Calculated properties

LDA gives monoclinic zirconium oxide (remark: doubtful: it includes the strain energy of another functional's geometry) an energy relative to the Pca21 structure of -12.04 meV/atom.

LDA gives CsHgSbSe3 (Cmc21, No. 36) ((100) biaxial strain, ε = +2%) a longest distance from Cs to its first shell of neighbours of 3.810 Å and a strain normal to the (100) plane of -1.127 %.

PBE+D3 gives La2AgCuSi2 (P-6m2, No. 187) ([0001] axis strained uniaxially by +1.6%) a density of states within about 0.2 eV of the Fermi level of 0.671 states/eV per atom, an energy relative to the unstrained cell of 1.528 meV/atom and a uniaxial stress, positive in tension of 1.176 GPa.

PET-OMat-S (machine-learned potential) gives Ga3P2Sb (P3m1) (remark: without LO-TO splitting) a top optical phonon of 344 cm-1. As measured, Ga3P2Sb (alloy, F-43m) has a highest zone-centre phonon of 335 cm⁻¹ (film, Raman scattering).

PBEsol gives B2 CoAl (Pm-3m) (remark: without LO-TO splitting) a top optical phonon of 341 cm-1.

HSE06@PBE predicts that potassium triselenide (Cmc21, No. 36) ((010) biaxial strain, ε = -3%) has a computed smallest direct gap of 1.394 eV.

PBEsol predicts that Ag2InSn (P-6m2, No. 187) ([0001] axis strained uniaxially by +1.5%) has a density of states within about 0.2 eV of the Fermi level of 0.397 states/eV per atom.

PBEsol predicts that wurtzite AlN (P63mc) (-1% uniaxial strain along [0001]) has a mean transverse strain of 0.215 %.

PBE predicts that KDyS2 (R-3m, No. 166) has a density of 4.191 g/cm³, a mean distance to the nearest neighbour of 2.885 Å, a lattice constant a of 4.063 Å, a lattice constant c of 22.10 Å and a mean distance from the K site to its 6 nearest neighbours of 3.217 Å. Measurements on it find a = 4.03, c = 21.83 Å (α-NaFeO2 type, X-ray diffraction).

HSE06 gives LuSH (P4/nmm, No. 129) a computed band gap of 1.25 eV.

HSE06 gives NaLiS2 (P63/mmc) (+2.25% biaxial strain in the (0001) plane) (remark: doubtful: it includes the strain energy of another functional's geometry) an energy relative to the unstrained cell of 5.782 meV/atom.

PBEsol gives ordered Ge0.5Sn0.5O2 (Cmmm, No. 65) (remark: doubtful) a mean electronic relative permittivity of 4.646 and a long-wavelength refractive index (mean over directions) of 2.155.

PET-MAD-S 1.6 (machine-learned potential) predicts that HfWO5 (Pmma, No. 51) has a volume of 12.6 Å³/atom.

PBEsol predicts that a sheet of WMoTe4 has an electron affinity of 3.67 eV.

PBEsol predicts that Ti2PtZn (P4/mmm, No. 123) has a lattice constant a of 3.199 Å, a lattice constant c of 5.902 Å, a density of 9.793 g/cm³ and a mean distance to the nearest neighbour of 2.699 Å.

GFN1-xTB (tight binding) predicts that ordered NbS0.5Se1.5 (P-6m2, No. 187) ((0001) biaxial strain, ε = +1.5%) has a density of states within about 0.4 eV of the Fermi level of 1.060 states/eV per atom, an energy relative to the unstrained cell of 3.063 meV/atom and a mean in-plane stress, positive in tension of 1.423 GPa.

PBEsol predicts that SnGeSe2 (R-3m) has a volume of 23.8 Å³/atom.

PBEsol predicts that ordered In0.5Al0.5P (P-4m2, No. 115) has an elastic Debye temperature of 374.5 K.

PBEsol gives Sn3SiO8 (Pmmm) (on the lattice of Sn3GeO8) a hole mass (harmonic mean over directions) of 1.769 m_e.

PBE gives La2Y2Si3 (P-6m2, No. 187) (under an applied pressure of 1.5 GPa) a volume of 30.6 Å³/atom.

PET-MAD-S 1.6 (machine-learned potential) predicts that Y2Sc2Al3N7 (R-3m) has a shear modulus (Hill average) of 131.9 GPa, a Young's modulus (Hill average) of 323.5 GPa, an elastic constant C11 of 375.7 GPa, an elastic constant C12 of 131.9 GPa, an elastic constant C13 of 74.12 GPa and an elastic constant C33 of 460.9 GPa.

PBEsol gives CuAlCr4S8 (F-43m, No. 216) (under an applied pressure of 8 GPa) a net moment of 0.84 μB/atom.

GW (G₀W₀@PBE) gives ordered AlSe0.5S0.5 (P-6m2, No. 187) ((0001) biaxial strain, ε = +1.6%) a computed band gap of 2.10 eV.

LDA predicts that MoAg (Cmmm, No. 65) ((001) biaxial strain, ε = -1.6%) has a volume of 15.1 Å³/atom.